How well do first-principles methods describe NbP (I41md)?

C11
- calculated, r²SCAN: 342.5 GPa
- calculated, SevenNet-l3i5 (machine-learned potential): 325.9 GPa
- calculated, GGA-PBEsol: 347.5 GPa
- calculated, PET-OMAD-S (machine-learned potential): 290.2 GPa
- calculated, LAK: 326.4 GPa
- calculated, LDA: 356.1 GPa
- calculated, optB88-vdW: 322.6 GPa
- calculated, AM05: 349.5 GPa
- calculated, PET-OMat-S (machine-learned potential): 312.4 GPa
- calculated, GGA-PBE: 326.4 GPa
- calculated, SevenNet-0 (machine-learned potential): 290.6 GPa
- calculated, RPBE: 313.3 GPa
- calculated, PBE+D3(BJ)-ATM: 345.6 GPa
- calculated, MACE-MPA-0 (machine-learned potential): 365 GPa
- lab: 350 GPa (tetragonal non-centrosymmetric, single crystal, 77 K, ultrasound pulse-echo)

Band gap
- calculated, PBE+D3(BJ)-ATM: 0.00 eV
- calculated, PBE0: 0.00 eV
- calculated, MS2: 0.00 eV
- calculated, GGA-PBEsol: 0.00 eV
- calculated, HSEsol: 0.00 eV
- calculated, HSE: 0.00 eV
- calculated, GGA-PBE: 0.00 eV
- calculated, rev-vdW-DF2: 0.00 eV
- calculated, mBJ: 0.00 eV
- calculated, WC: 0.00 eV
- calculated, r²SCAN: 0.00 eV
- calculated, vdW-DF3-opt1: 0.00 eV
- calculated, LDA: 0.00 eV
- calculated, TPSS: 0.00 eV
- lab: 0 eV (a metal, no gap)

C44
- calculated, LDA: 103.3 GPa
- calculated, r²SCAN: 108.3 GPa
- calculated, LAK: 88.79 GPa
- calculated, PET-MAD-S 1.6 (machine-learned potential): 98.09 GPa
- calculated, GGA-PBE: 100 GPa
- calculated, AM05: 105.7 GPa
- calculated, PBE+D3(BJ)-ATM: 99.3 GPa
- calculated, RPBE: 101.6 GPa
- calculated, GGA-PBEsol: 109.8 GPa
- calculated, SevenNet-l3i5 (machine-learned potential): 100.1 GPa
- calculated, SevenNet-0 (machine-learned potential): 62.34 GPa
- calculated, optB88-vdW: 90.28 GPa
- calculated, MACE-MPA-0+D3(BJ) (machine-learned potential): 111.7 GPa
- calculated, MACE-MPA-0 (machine-learned potential): 97.8 GPa
- lab: 109 GPa (tetragonal non-centrosymmetric, single crystal, 77 K, ultrasound pulse-echo)

Bulk modulus
- calculated, PET-OMat-S (machine-learned potential): 180.2 GPa
- calculated, r²SCAN: 195 GPa
- calculated, SevenNet-0 (machine-learned potential): 179.4 GPa
- calculated, LDA: 209.9 GPa
- calculated, r2SCAN+rVV10: 199 GPa
- calculated, GGA-PBE: 188.3 GPa
- calculated, MACE-MPA-0+D3(BJ) (machine-learned potential): 258.8 GPa
- calculated, WC: 201.8 GPa
- calculated, optB88-vdW: 183.3 GPa
- calculated, PET-OMAD-S (machine-learned potential): 176.8 GPa
- calculated, SevenNet-l3i5 (machine-learned potential): 193.1 GPa
- calculated, GGA-PBEsol: 203 GPa
- calculated, RPBE: 180 GPa
- calculated, PET-MAD-S 1.6 (machine-learned potential): 168.9 GPa
- lab: 207 GPa (synchrotron XRD in a diamond anvil cell)

C33
- calculated, LDA: 283.8 GPa
- calculated, GGA-PBEsol: 279.6 GPa
- calculated, PBE+D3(BJ)-ATM: 274.3 GPa
- calculated, SevenNet-0 (machine-learned potential): 229.3 GPa
- calculated, SevenNet-l3i5 (machine-learned potential): 253 GPa
- calculated, GGA-PBE: 260.6 GPa
- calculated, PET-MAD-S 1.6 (machine-learned potential): 240.5 GPa
- calculated, CHGNet 0.3.0 (machine-learned potential): 189.5 GPa
- calculated, WC: 278.7 GPa
- calculated, PET-OMAD-S (machine-learned potential): 237.2 GPa
- calculated, RPBE: 252.5 GPa
- calculated, PET-OMat-S (machine-learned potential): 249.5 GPa
- calculated, AM05: 276 GPa
- calculated, r²SCAN: 277.8 GPa
- lab: 280 GPa (tetragonal, 1.8 K, ultrasound pulse-echo with density)
- lab: 270 GPa (tetragonal non-centrosymmetric, single crystal, 77 K, ultrasound pulse-echo)

Lattice constant c
- calculated, GGA-PBEsol: 11.29 Å
- calculated, GGA-PBE: 11.44 Å
- calculated, LDA: 11.22 Å
- calculated, r²SCAN: 11.45 Å
- lab: 11.408 Å (β)
- lab: 11.379 Å (non-centrosymmetric tetragonal, 300 K, powder XRD)
- lab: 11.373 Å (single crystal, single-crystal X-ray diffraction)